- LaCoSi (space group P4/nmm): r2SCAN+SOC net spin moment 0.11 μB/atom
- Y2Co2In (space group Immm): r2SCAN+rVV10 net spin moment 0.39 μB/atom
- MgCuF4 (space group P21/c), fixed MgAgF4 cell: GGA-PBEsol net spin moment 0.17 μB/atom
- hexagonal Mn3Ge, +2.4% biaxial strain in (11-20), no Poisson relaxation: GGA-PBEsol net spin moment 1.19 μB/atom [experiment: unstrained Mn3Ge (D0_22, I4/mmm): saturation moment per atom = 0.23 μB (298 K, composition Mn3.4Ge)]
- CoCu2In2 (space group P3m1), P = 16 GPa: PBEsol+SOC net spin moment 0.00 μB/atom
- CoMn (space group P4/mmm): r2SCAN+rVV10 net spin moment 0.71 μB/atom
- FeTaF6 (space group Fm-3m): TM net spin moment 0.38 μB/atom
- LiMgPdSn-type VFeCoSi: BLYP net spin moment 0.48 μB/atom [experiment: VFeCoSi (alloy, Fm-3m): saturation moment per atom = 0.525 μB (film, 10 K, saturation magnetisation)]
- TbMnCoSi2 (space group I-4m2): r²SCAN net spin moment 1.78 μB/atom
- MnPt5 (space group Cmmm): MS-B86bl net spin moment 0.80 μB/atom
- MnGaGe (space group P4/nmm), -2.4% uniaxial deformation along [100]: DFT-LDA net spin moment 0.66 μB/atom [experiment: unstrained MnGaGe (P4/nmm): saturation moment per atom = 0.5533 μB (4.2 K, saturation magnetization)]
- Ag2RuBr6 (space group Fm-3m), fixed K2RuBr6 cell: PBEsol+SOC net spin moment 0.22 μB/atom
- CsOsF6 (space group R-3): MS0 net spin moment 0.38 μB/atom
- CaMnS2O8 (space group C2/m), fixed CaCoS2O8 cell: AM05 net spin moment 0.42 μB/atom
- YTiBr2Cl4 (space group P1): r2SCAN+D3(BJ)-ATM net spin moment 0.12 μB/atom
- NbVS3Te (space group P3m1): rVV10+SOC net spin moment 0.13 μB/atom